PET-OMat-S (machine-learned potential) run on Zn4As3 (space group R-3m) (remark: doubtful: it relaxed to a cell whose proportions differ from the given one's by over 8%) finished: energy of formation = 0.1 eV/atom
MACE-MPA-0 (machine-learned potential) run on Sc2GaN3 (space group P-3m1), -1.5% biaxial strain in the (0001) plane finished: volume = 11 Å³/atom
PET-MAD-S 1.6 (machine-learned potential) run on ZrWC (space group Ima2) finished: volume = 13 Å³/atom
r2SCAN meta-GGA run on K2PbCuI6 (space group Fm-3m) finished: density = 4.508 g/cm³, mean distance to the nearest neighbour = 3.097 Å, lattice constant a = 11.78 Å, mean distance from the I site to its 2 nearest neighbours = 2.946 Å
optB86b-vdW run on VWSSe3 (space group P3m1) finished: net moment = 0.1 μB/atom
MACE-MPA-0 (machine-learned potential) run on NbTi3O8 (space group C222), +1% biaxial strain in the (001) plane, other dimensions held finished: energy relative to the unstrained cell = 2.267 meV/atom, mean in-plane stress, positive in tension = 2.907 GPa
DFT-LDA run on orthorhombic TiNiSi (space group Pnma), +3% biaxial strain in the (100) plane, other dimensions held finished: calculated band gap = 0.0 eV
PBE+D3(BJ) run on SbTaF8 (space group Cmmm) finished: energy of formation = -2.7 eV/atom
GGA-PBE run on In2GaAlS6 (space group P-6m2), at 1 GPa finished: lattice constant a = 3.979 Å, lattice constant c = 15.43 Å, density = 4.069 g/cm³, mean distance to the nearest neighbour = 2.449 Å, shortest distance from Ga to its first shell of neighbours = 2.298 Å, longest distance from Ga to its first shell of neighbours = 2.529 Å
HSE06@PBE run on zinc silicon nitride (space group R3m), -1.5% uniaxial strain along [11-20] finished: calculated band gap = 2.2 eV
PBE+D3(BJ) run on MoSeTe (space group R3m), -1.2% biaxial strain in the (0001) plane finished: lowest optical phonon at the zone centre (negative if imaginary) = 139.0 cm⁻¹
GGA-PBEsol run on Tl2MnGeTe4 (space group I-42m), -2.4% biaxial strain in the (001) plane finished: volume = 28 Å³/atom; vs observed: unstrained Tl2MnGeTe4 (I-42m): volume = 30.70 Å³/atom (175 K, diffraction)